Simulation summary

According to DD-r2SCANH, monoclinic ZnCaBaCs₂Se₄ (space group No. 8) (under biaxial strain of +1% in the (010) plane) has a calculated band gap of 3.5 eV.
At the PET-MAD-S 1.6 (machine-learned potential) level, monoclinic In₂Cu₂STeSe₂ (space group No. 5) shows an isotropic aggregate VS of 1.929 km/s and a Debye temperature from elastic constants of 220.6 K.
At the DFT-LDA level, gamma-GaSe (space group R3m) shows a calculated band gap of 0.7 eV. In the lab, it shows a band gap of 2.0 eV.
According to rev-vdW-DF2, trigonal AlAsSiS (space group No. 156) has an incompressibility of 34 GPa.